Computed values

Q: What does GLLB-SC give for Mo4SeTe7 (Pm) (+1.5% biaxial strain in the (001) plane)?
A: The electron effective mass is 0.85 electron masses.

Q: What does MACE-MPA-0 (machine-learned potential) give for wurtzite ZnS (P63mc)?
A: The bulk modulus is 68 GPa.
In experiments on it, the bulk modulus is 76 GPa (single crystal).